BaTaSbO6 (space group P312); DFT-LDA (remark: doubtful: it includes the strain energy of another functional's geometry); energy of formation: -2.71 eV per atom
Ti3InN (space group Pm-3m), -2.4% uniaxial strain along [001], other dimensions held; WC; energy relative to the unstrained cell: 5.245 meV/atom; uniaxial stress, positive in tension: -5.326 GPa
Mg4PdRh (space group Cmmm); r2SCAN meta-GGA; density: 4.888 g/cm³; mean distance to the nearest neighbour: 2.684 Å; lattice constant a: 4.452 Å; lattice constant b: 10.52 Å; lattice constant c: 4.446 Å; mean distance from the Pd site to its 8 nearest neighbours: 2.687 Å
MnGa2 (space group I4/mmm); DFT-LDA; net moment: 0.31 μB per atom
Zn2Ge2PAs3 (space group P1), -2% uniaxial strain along [100]; r2SCAN meta-GGA; volume: 21.7 Å³ per atom
V3Cr4 (space group R-3), +1% uniaxial strain along [0001]; MACE-MPA-0 (machine-learned potential); volume: 12.4 Å³ per atom
Te3As4 (space group R-3m), +1.5% uniaxial strain along [0001]; r2SCAN+D3(BJ); energy relative to the unstrained cell: 0.461 meV/atom; uniaxial stress, positive in tension: 0.402 GPa
Bi2CuAgO4 (space group P-6m2); GGA-PBEsol; bulk modulus: 103 GPa
LaTaN2O (space group Fmmm), +3% uniaxial strain along [100], other dimensions held; MGGAC; theoretical smallest direct gap: 1.203 eV [measured: unstrained LaTaN2O (alloy, Imma): band gap 2.0 eV (optical measurement)]
CoNi3Al2 (space group Pmmm), spins parallel; AM05; net moment: 0.31 μB per atom
LiNbRhAl (space group F-43m); optB88-vdW; energy of formation: -0.56 eV per atom
Ba4Ti3Se10 (space group I4/mmm); SevenNet-l3i5 (machine-learned potential) (remark: without LO-TO splitting); top optical phonon: 235 cm⁻¹